First-principles data

When tetragonal TaRu3AlZn (I4/mmm) is calculated with LDA, the atomic volume is 13.8 A^3/atom.
When trigonal GaSnSe3 (P-31m) ((0001)-plane biaxial strain: +1.5%, cell clamped out of plane) is calculated with rVV10, the lowest Γ-point phonon frequency excluding acoustic modes (imaginary reported as negative) is 30.44 cm-1.
We ran optPBE-vdW on antiperovskite Sr3SnO (Pm-3m) (remark: without LO-TO splitting) and found that its maximum zone-center phonon frequency (no LO-TO splitting) is 248 cm-1.
We ran GGA-PBEsol on Ruddlesden-Popper Ba2SnO4 ((001) biaxial strain, ε = -0.8%) and found that its lowest Γ-point phonon frequency excluding acoustic modes (imaginary reported as negative) is 89.25 cm-1, its orientationally averaged electronic relative permittivity εr,∞ is 4.394, its n_avg (long-wavelength limit, mean over directions) is 2.096 and its refractive index difference ne − no is 0.036.
We ran GFN1-xTB (tight binding) on tetragonal BeCu2Br4 (I-42m) (remark: without LO-TO splitting) and found that its maximum zone-center phonon frequency (no LO-TO splitting) is 520 cm-1.
We ran GGA-PBEsol on triclinic CsKSb2SSe3 (P1) ((001)-plane biaxial strain: -2.25%, cell clamped out of plane) and found that its computed smallest direct gap is 1.512 eV.
When trigonal ZrTi4VN6 (P3m1) is calculated with r2SCAN+SOC, the density of electronic states g(E) within roughly 0.4 eV on either side of the Fermi level is 0.472 states/eV per atom.
When orthorhombic Ti2CSi (Pmc2_1) is calculated with PET-MAD-S 1.6 (machine-learned potential), the Hill shear modulus is 132.9 GPa, the VRH-averaged elastic modulus E is 325.9 GPa, the Poisson's ratio νH in the Hill approximation is 0.226, the polycrystalline longitudinal sound velocity is 8.871 km/s, the shear sound speed (polycrystalline) is 5.279 km/s and the Debye temperature ΘD from the average sound velocity is 763.8 K.
We ran r²SCAN on monoclinic WO3 (P21/c) (remark: doubtful: this method may have relaxed the cell to another structure than the given one; without LO-TO splitting) and found that its maximum zone-center phonon frequency (no LO-TO splitting) is 1080 cm-1.
We ran PBEsol+DMFT on NbSi2C3 (I-4m2) and found that its largest persistent d-electron local moment in the paramagnet is 0.188 Bohr magnetons, its max. d-shell μ_inst is 1.650 Bohr magnetons and its effective mass enhancement is 1.110.
When trigonal HfZr2C3 (P3m1) is calculated with MS0, the heat of formation is -0.32 eV per atom.
When rhombohedral MgCN2 (R-3m) ((0001) biaxial strain, ε = -2%) is calculated with MACE-MPA-0 (machine-learned potential), the energy relative to the unstrained structure is 6.573 meV per atom and the average in-plane normal stress (+ tensile, − compressive) is -4.636 GPa.
We ran mBEEF on monoclinic K3PSe3S (Cm) and found that its computed Eg is 3.07 eV.
We ran GGA-PBEsol on Al5P2Sb3 (R3m) and found that its second-order elastic constant C13 is 34.32 GPa, its second-order elastic constant C33 is 125.7 GPa, its second-order elastic constant C44 is 29.13 GPa, its Poisson's ratio νH in the Hill approximation is 0.273, its Vickers hardness predicted by an empirical model is 5.063 GPa and its polycrystalline longitudinal sound velocity is 5.411 km/s.
We ran GGA-PBEsol on monoclinic CdMg2S2O (Cm) and found that its effective mass of electrons is 0.21 m₀.
We ran GGA-PBEsol on hexagonal PbTe (P6_3/mmc) (uniaxially strained by -0.8% along [11-20]) and found that its atomic volume is 33.9 A^3/atom. In experiments on unstrained PbTe (Fm-3m), the volume is 33.61 Å³/atom (298 K, diffraction).
When rhombohedral KRhSe2 (R3m) ((0001) biaxial strain, ε = -1.5%) is calculated with GGA-PBEsol, the lowest Γ-point phonon frequency excluding acoustic modes (imaginary reported as negative) is 100.1 cm-1.
We ran GGA-PBEsol on tetragonal TiAgAu (I4mm) (remark: without LO-TO splitting) and found that its maximum zone-center phonon frequency (no LO-TO splitting) is 231 cm-1.
We ran GGA-PBEsol on trigonal W2TiSi2C5 (P3m1) and found that its density of electronic states g(E) within roughly 0.2 eV on either side of the Fermi level is 0.493 states/eV per atom.
When orthorhombic Ca2BiSb2 (Immm) is calculated with GGA-PBEsol, the density ρ is 6.013 g/cm³, the average nearest-neighbor distance is 3.169 angstrom, the lattice parameter a is 4.351 angstrom, the lattice parameter b is 7.640 angstrom, the cell length c is 8.851 angstrom and the ⟨dNN⟩ (Ca site, 8-fold coordination) is 3.316 angstrom.
When monoclinic SrPdO3 (C2/m) ((010) biaxial strain, ε = +1%) is calculated with HSE, the computed smallest direct gap is 3.387 eV.
We ran LDA on hexagonal Ba2CuAu (P6_3/mmc) (uniaxially strained by +0.75% along [1-100]) and found that its density of electronic states g(E) within roughly 0.2 eV on either side of the Fermi level is 0.532 states/eV per atom, its energy relative to the unstrained structure is 0.248 meV per atom and its applied uniaxial stress (σ > 0 for tension) is 0.334 GPa.
We ran r²SCAN on ZnSnPAs (I212121) and found that its heat of formation is -0.26 eV per atom.
We ran MACE-MPA-0 (machine-learned potential) on pseudocubic Si3P4 (P-43m) and found that its lowest Γ-point phonon frequency excluding acoustic modes (imaginary reported as negative) is 121.8 cm-1.
When rhombohedral ScInSSe (R3m) is calculated with GGA-PBEsol, the heat of formation is -1.25 eV per atom.
We ran GGA-PBEsol on In4GaAsSb4 (R3m) and found that its heat of formation is -0.09 eV per atom.
When trigonal Cs6OTe2 (P-3m1) is calculated with r2SCAN+D3(BJ)-ATM, the static k value is 10.1.
When orthorhombic La4Se3O4 (Amm2) ((010) biaxial strain, ε = -2.4%) is calculated with PET-MAD-S 1.6 (machine-learned potential), the energy relative to the unstrained structure is 10.82 meV per atom and the average in-plane normal stress (+ tensile, − compressive) is -3.560 GPa.
We ran r²SCAN on Y2Ir2In (Immm) (+1.5% biaxial strain in the (100) plane) and found that its lowest Γ-point phonon frequency excluding acoustic modes (imaginary reported as negative) is 81.17 cm-1.
We ran PET-OMat-S+D3(BJ) (machine-learned potential) on tetragonal AlNbO4 (I-4m2) and found that its second-order elastic constant C44 is 43.30 GPa, its Poisson's ratio νH in the Hill approximation is 0.341, its polycrystalline longitudinal sound velocity is 7.665 km/s, its shear sound speed (polycrystalline) is 3.763 km/s and its Debye temperature ΘD from the average sound velocity is 554.1 K.
We ran MACE-MPA-0 (machine-learned potential) on tetragonal CaCo2SiGa (I4mm) (remark: without LO-TO splitting) and found that its maximum zone-center phonon frequency (no LO-TO splitting) is 322 cm-1.
We ran GGA-PBEsol on monoclinic Ge2BiSbSe5 (Cm) (uniaxially strained by -0.5% along [100]) and found that its atomic volume is 25.8 A^3/atom.